First-principles data

GAM gives Cu3PS4 (P-43m) a mean atomic volume of 18.4 A^3/atom. In experiments on Cu3PS4 (Pmn21), the volume is 17.52 Å³/atom (diffraction).
PET-OMAD-S (machine-learned potential) predicts that ordered Cd₀.₂Zn₀.₈Se₀.₃S₀.₁Te₀.₆ (Pm, monoclinic) has a mean atomic volume of 26.5 A^3/atom.
SevenNet-0 (machine-learned potential) predicts that Mg₃Pt₃Zn₂ (Immm, orthorhombic) has a mean atomic volume of 15.6 A^3/atom.
r2SCAN gives FeCu2Co2Pt4 (Cm) a mean atomic volume of 13.4 A^3/atom.
r²SCAN+rVV10 gives cobalt diselenide (C2/m, monoclinic) (pressure: 3 GPa) a mean atomic volume of 16.4 A^3/atom. Experimentally, CoSe2 (Pa-3) at ambient pressure has a volume of 16.76 Å³/atom (diffraction).
optB88-vdW gives La₄Pb₃ (R-3, rhombohedral) a mean atomic volume of 35.3 A^3/atom. As measured, La4Pb3 (I-43d) has a volume of 33.81 Å³/atom (diffraction).
HSE06 predicts that O₂Pr₂Zr (I4/mmm, tetragonal) (remark: doubtful: it relaxed to a cell whose proportions differ from the given one's by over 8%) has a mean atomic volume of 24.6 A^3/atom.
SevenNet-l3i5 (machine-learned potential) gives Co₅Ni₄Ta₂W (Pmm2, orthorhombic) a mean atomic volume of 12.1 A^3/atom.
r2SCAN gives Mg2Cu3Si-type Co₃GeMn₂ (-1% biaxial strain parallel to (11-20)) a mean atomic volume of 12.6 A^3/atom.
vdW-DF gives As₂GePb (P-4m2, tetragonal) (remark: doubtful: it relaxed to a cell whose proportions differ from the given one's by over 8%) a mean atomic volume of 33.7 A^3/atom.
PBEsol gives ZrNbSi2Bi2 (P4mm) (+1.2% uniaxial strain along [001]) a mean atomic volume of 20.1 A^3/atom.
r2SCAN gives Ga₂Pd₂Pt (C2, monoclinic) a mean atomic volume of 15.6 A^3/atom.
PET-OMat-S (machine-learned potential) predicts that RhPt2Cu4Ni (I4/mmm) (-1% biaxial strain in the (001) plane) has a mean atomic volume of 13.0 A^3/atom.
PET-MAD-S 1.6 (machine-learned potential) predicts that ordered Sc₀.₅Ga₀.₅N (P3m1, trigonal) (pressure: 3 GPa) has a mean atomic volume of 12.6 A^3/atom.
r²SCAN+D3(BJ) gives C10H8I2N2Pt (C2/c) a mean atomic volume of 12.8 A^3/atom. Experimentally, C10H8I2N2Pt (C2/c) has a volume of 13.24 Å³/atom (295 K, diffraction).
r2SCAN gives AcBa₂I₂LaO₄ (Pm, monoclinic) (Amm2 site ordering, fraction of unlike pairs = 53%) a mean atomic volume of 26.7 A^3/atom.
r2SCAN predicts that BaCa4Te3Se2 (Cm) has a mean atomic volume of 32.0 A^3/atom.
PBEsol predicts that In₃NP₂ (P3m1, trigonal) (+0.8% biaxial strain parallel to (0001)) has a mean atomic volume of 22.1 A^3/atom.
PET-OMat-S (machine-learned potential) predicts that Co₃FeTi₄ (P4/mmm, tetragonal) has a mean atomic volume of 13.1 A^3/atom.
LDA predicts that LiIrSe2 (P-3m1) (at 4 GPa) has a mean atomic volume of 16.3 A^3/atom.
r²SCAN+D3(BJ) predicts that C₅H₁₂N₂S (P2₁/c, monoclinic) (pressure: 2 GPa) has a mean atomic volume of 7.7 A^3/atom. In the lab, C5H12N2S (P21/c) at ambient pressure shows a volume of 9.82 Å³/atom (293 K, diffraction).
PET-MAD-S 1.6 (machine-learned potential) predicts that ordered Ga₀.₅Al₀.₅BP₂ (P3m1, trigonal) has a mean atomic volume of 15.8 A^3/atom.
r2SCAN predicts that NbZn₄ (R-3m, rhombohedral) has a mean atomic volume of 15.2 A^3/atom.
PBEsol predicts that Co₄NiRhRu₂ (P4/mmm, tetragonal) has a mean atomic volume of 11.4 A^3/atom.